DFT results

- monoclinic Zn4PbS3Se2 (space group C2/m, no. 12): N12 theoretical band gap 0.2 eV
- tetragonal BiAg3Se4 (space group I-42m, no. 121): PBEsol reflectance at 589 nm 29.79 %, refractive index at 589 nm 2.965, extinction coefficient at 589 nm 1.081, refractive index at 193 nm 1.982, extinction coefficient at 193 nm 1.825
- Nb2W2S7Se (space group P3m1): rev-vdW-DF2 density of states within about 0.4 eV of the Fermi level 0.383 states/eV per atom
- chalcopyrite CdSiAs2, biaxially strained by -0.75% in the (100) plane: PET-OMat-S (machine-learned potential) volume 25 Å³ per atom
- cubic InCuPd4 (space group F-43m, no. 216): MS-PBEl density of states within about 0.2 eV of the Fermi level 0.577 states/eV per atom
- rhombohedral C3H12AlN (space group R3m, no. 160), under 2 GPa: MGGAC (remark: doubtful) hole mass (harmonic mean over directions) 2.470 m_e
- monoclinic Al2Ag2SeS3 (space group C2, no. 5): PBEsol+D3 hole mass (harmonic mean over directions) 0.594 m_e
- orthorhombic Pt3CoFe2 (space group Cmmm, no. 65), under 5 GPa: r2SCAN volume 13 Å³ per atom
- Lu2InSi2 (space group Immm): LDA theoretical band gap 0.0 eV
- trigonal Pr2O2S (space group P-3m1, no. 164), biaxially strained by +1% in the (11-20) plane: PBEsol lattice constant a 3.906 Å, lattice constant c 6.747 Å, density 6.502 g/cm³, mean distance to the nearest neighbour 2.442 Å, shortest distance from Pr to its first shell of neighbours 2.319 Å, longest distance from Pr to its first shell of neighbours 2.357 Å [measured: unstrained Pr2O2S (P-3m1): a = 3.968, c = 6.786 Å (powder, XRD pattern fitting); unstrained Pr2O2S (hexagonal, P-3m1): density = 6.16 g/cm³]
- Ni4CuAgIn6 (space group P2/m): BEEF-vdW volume 19 Å³ per atom
- orthorhombic WSi2 (space group Pnma, no. 62): HSE06 volume 14 Å³ per atom [measured: WSi2 (I4/mmm): volume = 13.48 Å³/atom (diffraction)]
- Ba4Pt (space group Pm-3m): LDA (remark: doubtful: it includes the strain energy of another functional's geometry) formation energy -0.3 eV per atom
- monoclinic In8Rh4Pd2SrBa (space group P2/m, no. 10): PBEsol lowest optical phonon at the zone centre (negative if imaginary) 56.61 cm⁻¹
- orthorhombic ZrSnO3 (space group Amm2, no. 38): HSE06 theoretical smallest direct gap 3.371 eV, median energy of the optical transitions 7.779 eV
- CSe2 (space group P42/mnm): HSE06+D3 (remark: doubtful) hole mass (harmonic mean over directions) 0.950 m_e
- rhombohedral Ag2KAsCl6 (space group R3, no. 146), lattice fixed to that of KAg2SbCl6: PBEsol mean electron effective mass 1.10 electron masses
- tetragonal ordered Sn0.5Ge0.5Se2 (space group P-42c, no. 112): r2SCAN onset of strong absorption (10 per μm) 2.360 eV, reflectance at 589 nm 26.23 %, refractive index at 589 nm 3.060, extinction coefficient at 589 nm 0.331, refractive index at 193 nm 1.760, extinction coefficient at 193 nm 1.976
- rhombohedral SnMg4S2Se3 (space group R-3m, no. 166): PET-OMat-S (machine-learned potential) elastic constant C44 39.17 GPa, Poisson's ratio (Hill average) 0.257, longitudinal speed of sound in a polycrystal 5.184 km/s, transverse speed of sound in a polycrystal 2.967 km/s, elastic Debye temperature 355.4 K
- tetragonal Ni8Nb (space group I4/mmm, no. 139): PBEsol volume 11 Å³ per atom
- cubic Cu4IrTa (space group F-43m, no. 216): PET-OMAD-S (machine-learned potential) bulk modulus 224 GPa
- orthorhombic MoNb3Si2 (space group Fmm2, no. 42): PBEsol density of states within about 0.2 eV of the Fermi level 0.851 states/eV per atom
- cubic CuAuSb (space group F-43m, no. 216): AM05 density of states within about 0.2 eV of the Fermi level 0.337 states/eV per atom, mean Fermi velocity 9.410 10⁵ m/s
- tetragonal CeAsSb (space group P4/nmm, no. 129): PBEsol shear modulus (Hill average) 44.16 GPa, Young's modulus (Hill average) 111.8 GPa, elastic constant C11 143.8 GPa, elastic constant C12 82.71 GPa, elastic constant C13 39.12 GPa, elastic constant C33 120.0 GPa
- tetragonal Ti2LaNaO6 (space group P4/mmm, no. 123): HSEsol theoretical smallest direct gap 3.639 eV
- rhombohedral SnIn2PbO6 (space group R-3, no. 148): r²SCANh theoretical smallest direct gap 3.118 eV
- tetragonal Sc2Y6CN (space group P4/mmm, no. 123): HSE06 (remark: doubtful: it includes the strain energy of another functional's geometry) formation energy -0.4 eV per atom
- cubic BAs (space group F-43m): r2SCAN hole mass (harmonic mean over directions) 0.218 m_e
- monoclinic MnLiS2 (space group C2/m, no. 12), under 6 GPa: PBEsol volume 13 Å³ per atom
- monoclinic HgIrS4 (space group P2/m, no. 10): r²SCAN+D3(BJ)-ATM+SOC volume 19 Å³ per atom
- eta-Sn4Au (space group Ccce, no. 68): PBEsol volume 25 Å³ per atom [measured: Sn4Au (Aea2): volume = 24.84 Å³/atom (diffraction)]
- trigonal Fe2N (space group P-31m, no. 162): HSE06 largest spin moment on one atom 3.104 μB [measured: Fe2N (Pbcn): ordered moment = 0.06 μB (for Fe, average moment per Fe)]